Computed values

crystal; space group; system; functional; remark; result; experiment
Mn2CoSn; Imm2, #44; -; DFT-r2SCAN; -; compression modulus 101 GPa; -
Zn2GeO4; I-42d, #122; non-spin-polarized; r2SCAN+rVV10; -; cell volume per atom 11.9 A^3/atom; Zn2GeO4 (R-3): volume = 13.41 Å³/atom (diffraction)
Ti2Co2GeTe; I-42d, #122; -; DFT-r2SCAN; -; cell volume per atom 15.6 A^3/atom; -
(001) Cu2NiTiO4 surface; P2/c, #13; on: cation; r2SCAN+U; -; "H2O adsorption energy at a metal or metalloid cation site -0.89 eV; NH3 adsorption energy at a metal or metalloid cation site -0.99 eV; ΔΔE_ads(H2O − NH3) at a metal/metalloid ion site 0.10 eV"; -
K2Pt4H; R3m, #160; -; DFT-r2SCAN; -; enthalpy of formation -0.27 eV per atom; -
InTa3Se6; P-62m; -; r2SCAN+rVV10; -; "theoretical density 7.54 g/cm^3; energy relative to competing phases 13 meV atom⁻¹; atomisation energy per atom 5.20 eV per atom; electronic DOS g(E_F) 0.49 per eV per atom"; -
MnGe16MoSi6O48; P1; -; DFT-r2SCAN; the magnetic order is undecided; "site magnetic moment (max.) 3.14 Bohr magnetons; magnetization 0.06 T; FM stabilisation energy against the most favourable competing order 0.0 meV per magnetic atom"; -
CuSi5(P2O7)6; P-1, #2; -; DFT-r2SCAN; -; cell volume per atom 11.5 A^3/atom; -
(01-1) SrCeGd11Cu3O24 surface; P1, #1; -; DFT-r2SCAN; -; surface energy per unit area 0.82 J/m^2; -
CuPt-ordered InGaAs2; R3m; -; DFT-HSE06; -; calculated electronic band gap 0.43 eV; Ga0.5In0.5As (alloy, F-43m): band gap = 0.72 eV (polycrystal, 300 K, direct, n = 5e16 to 2.5e18 cm-3, photoconductivity)
CsRbHf4Zr4N10; P2/m, #10; -; DFT-r2SCAN; -; cell volume per atom 13.7 A^3/atom; -
Lu2TlB3; P-3m1, #164; -; r2SCAN+rVV10; -; enthalpy of formation -0.60 eV per atom; -
(100) HfNiGe surface; F-43m, #216; non-spin-polarized; r2SCAN+rVV10; -; surface energy per unit area 2.53 J/m^2; -
NbKrF7; P21/c, #14; -; r2SCAN+rVV10; -; magnetic moment 0.00 μB/atom; -
Mg2Hg8SeS9; C2; -; r2SCAN+rVV10; -; cell volume per atom 22.8 A^3/atom; -
Cu2HgSnTeSe3; Cm; (001) surface; r2SCAN+rVV10; -; surface energy per unit area 0.41 J/m^2; -